{"formula": "Na3AlF6", "sg": "P21/c", "xc": "RPBE", "ε_inf": 1.83}
{"formula": "LaNiO2", "sg": "P4/mmm", "xc": "optB86b-vdW", "μ_spin(Ni) [μB]": 0.62}
{"formula": "orthorhombic HgBa2S5", "sg": "Pnma, no. 62", "xc": "r²SCAN", "binding energy per atom relative to free atoms [eV per atom]": 3.76}
{"formula": "brucite (MgO2H2)", "observed": "bulk modulus = 39.6 GPa (brucite (CdI2-type, trigonal), 300 K, synchrotron powder X-ray diffraction under pressure)", "xc": "r2SCANh", "K0 [GPa]": 55}
{"formula": "xenotime YPO4", "xc": "r2SCAN+rVV10", "remark": "the highest of several in any direction", "ωLO(q → 0) [cm^-1]": 1189}
{"formula": "scheelite-type BaWO4", "sg": "I41/a", "xc": "r2SCAN+rVV10", "polycrystalline shear modulus G [GPa]": 27.1, "isotropic modulus of elasticity E [GPa]": 71.7, "isotropic Poisson's ratio": 0.323, "stiffness matrix element C11 [GPa]": 104, "stiffness matrix element C12 [GPa]": 63.8, "stiffness matrix element C13 [GPa]": 47.6}
{"formula": "dolomite CaMgC2O6", "sg": "R-3, no. 148", "observed": "shear modulus = 45 GPa (dolomite, isotropic polycrystalline average), Young's modulus = 116.6 GPa (dolomite), Poisson's ratio = 0.292 (trigonal, 298 K, Hill average from measured single-crystal stiffnesses, ultrasonic pulse), C11 = 205 GPa (ultrasonic), C12 = 71 GPa (ultrasonic), C13 = 57.4 GPa (dolomite, 298 K)", "xc": "r²SCAN", "polycrystalline shear modulus G [GPa]": 48.7, "isotropic modulus of elasticity E [GPa]": 126, "isotropic Poisson's ratio": 0.292, "stiffness matrix element C11 [GPa]": 217, "stiffness matrix element C12 [GPa]": 72.7, "stiffness matrix element C13 [GPa]": 63.5}
{"formula": "BiAgCs2Cl6 double perovskite", "sg": "Fm-3m, no. 225", "xc": "GGA-PBEsol", "K0 [GPa]": 30}